First-principles data

Task: estimate the r2SCAN0 result for KAg2SbS4 in #121 (at the r2SCAN+rVV10 geometry).
Answer: calculated smallest valence-to-conduction band separation at the same k-point 2.95 eV

Task: estimate the LAK result for C14 LaOs2.
Answer: unit-cell edge length a 5.439 Å and lattice constant c 9.379 Å
As measured, LaOs2 (P63/mmc) has a = 5.419, c = 9.083 Å (MgZn2 type (C14)).

Q: What does optB88-vdW give for cubic BAs?
A: The formation enthalpy is 0.0 eV atom⁻¹.

Q: What does PBEsol give for beta-brass (CuZn) in Pm-3m?
A: The unit-cell edge length a is 2.908 Å.
Experimentally, it has a = 2.94 Å (β-brass, CsCl type, 298 K).

Task: estimate the LDA result for Tl2Cd2(SO4)3 in P213.
Answer: unit-cell edge length a 10.207 Å
When Tl2Cd2(SO4)3 (P213) is measured, a = 10.385 Å (langbeinite).

Q: What does revTPSS give for hexagonal NbSi2?
A: The cell volume per atom is 14 Å^3/atom.
In the lab, it shows a volume of 14.60 Å³/atom (diffraction).

Q: What does PBEsol, Reuss's bound, as under hydrostatic pressure give for rhombohedral Bi2Se3 in R-3m?
A: The bulk modulus is 27 GPa.
Experimentally, it has a bulk modulus of 53 GPa (rhombohedral tetradymite, 300 K, high-pressure powder XRD).

Q: What does BLYP give for Zn3P2S8 in #118?
A: The unit-cell edge length a is 8.109 Å and the lattice constant c is 9.409 Å.
When Zn3P2S8 (P-4n2) is measured, a = 7.823, c = 9.053 Å (diffraction).

Q: What does PBEsol give for sillenite-type Bi12SiO20?
A: The formation enthalpy is -1.4 eV atom⁻¹.

Task: estimate the SCAN result for YCrO4 in #141.
Answer: unit-cell edge length a 7.106 Å and lattice constant c 6.228 Å
As measured, it has a = 7.089, c = 6.281 Å (zircon, 300 K, powder XRD).

Task: estimate the PBEsol result for Li2GeO3 in #36 (remark: of the electrons alone, at long wavelengths).
Answer: refraction index 1.75 and n_max − n_min 0.0461
Experimentally, Li2GeO3 (Cmc21) has a refractive index of 1.7 (at 589 nm).

Q: What does PBEsol give for FeGe2 in #140?
A: The formation enthalpy is -0.1 eV atom⁻¹.

Task: estimate the revTPSS result for chalcopyrite AgFeSe2 in #122.
Answer: m_spin(Fe) 3.19 μB

Q: What does HSE06+D3 give for Y3Fe5O12 in #230?
A: The ε∞ is 4.62.
When Y3Fe5O12 (Ia-3d) is measured, the electronic permittivity is 4.84 (garnet).

Q: What does r2SCAN give for EuVO4 in I41/amd?
A: The m_spin(Eu) is 5.93 μB.

Q: What does B3LYP give for K2AgIn3Se6 in C2/c?
A: The formation enthalpy is -0.9 eV atom⁻¹.

Task: estimate the HSE06+D3 result for LuNiC2 in Amm2.
Answer: unit-cell edge length a 3.401 Å, b-axis lattice constant 4.417 Å and lattice constant c 5.900 Å
Experimentally, LuNiC2 (Amm2) has a = 3.451, b = 4.479, c = 5.986 Å (single crystal, 298 K, single-crystal XRD, on the paper's own axes).

Q: What does PBE0 give for YbCl2 in Pbca?
A: The cell volume per atom is 26 Å^3/atom.
As measured, it has a volume of 25.61 Å³/atom (diffraction).

Task: estimate the r2SCAN0 result for cubic perovskite BaSnO3.
Answer: formation enthalpy -2.5 eV atom⁻¹

Task: estimate the PBEsol result for cubic LuH2.
Answer: cell volume per atom 10 Å^3/atom
Experiment gives it a volume of 10.62 Å³/atom (diffraction).

Q: What does B3LYP give for pyrochlore Nd2Zr2O7?
A: The Debye temperature is 530 K.
As measured, it has a Debye temperature of 514 K (pyrochlore, powder, calorimetric, heat capacity).

Task: estimate the r2SCANh result for RbPb2Cl5 in #14 (at the r2SCAN+rVV10 geometry).
Answer: calculated band gap 4.7 eV
In experiments on it, the band gap is 4.83 eV (monoclinic).

Q: What does revTPSS give for spinel CdCr2S4 in Fd-3m?
A: The total magnetic moment per atom is 0.9 Bohr magnetons per atom.
Experimentally, it has a saturation moment per atom of 0.86 μB (spinel).

Q: What does LDA give for delafossite CuGaO2?
A: The unit-cell edge length a is 2.936 Å and the lattice constant c is 16.923 Å.
In experiments on it, a = 3.028, c = 17.112 Å (diffraction).

Q: What does RPBE give for TlHgCl3 in #62 (remark: it relaxed far from the starting structure)?
A: The unit-cell edge length a is 11.516 Å, the b-axis lattice constant is 4.875 Å and the lattice constant c is 15.539 Å.
Measurements on TlHgCl3 (Pnma) find a = 9.16, b = 4.355, c = 14.04 Å (powder X-ray diffraction, on the paper's own axes).

Task: estimate the vdW-DF2 result for Na2In2GeSe6 in #9.
Answer: formation enthalpy -0.7 eV atom⁻¹

Q: What does r2SCAN give for YCd4O(BO3)3 in #8?
A: The cell volume per atom is 12 Å^3/atom.
Measurements on it find a volume of 11.94 Å³/atom (293 K, diffraction).

Task: estimate the revPBE result for scheelite-type NaIO4.
Answer: cell volume per atom 17 Å^3/atom
Measurements on it find a volume of 14.18 Å³/atom (diffraction).

Q: What does revPBE+D3 give for chalcopyrite CdSnP2 in #122?
A: The formation enthalpy is 0.0 eV atom⁻¹.
When it is measured, the formation enthalpy is -89.8 kJ/mol.

Q: What does G₀W₀@r2SCAN, plus r2SCAN's shift by spin-orbit coupling give for NaCl-type NaBr (at the r2SCAN+rVV10 geometry)?
A: The calculated band gap is 7.1 eV.
In the lab, NaBr (Fm-3m) shows a band gap of 7.4 eV.

Task: estimate the revPBE result for rock salt VN.
Answer: longitudinal acoustic velocity (vL) 8.77 km s⁻¹, transverse speed of sound 4.91 km s⁻¹ and Debye temperature 783 K
In the lab, it shows a Debye temperature of 420 K (B1, calorimetric, computed per mole of metal atoms, not per mole of all atoms, low-temperature specific heat).

Task: estimate the optB86b-vdW result for CuNb3O8 in #14.
Answer: unit-cell edge length a 7.528 Å, b-axis lattice constant 5.067 Å, lattice constant c 15.306 Å and interaxial angle β 107.28 °
In experiments on it, a = 7.536 Å (powder X-ray diffraction, on the paper's own axes).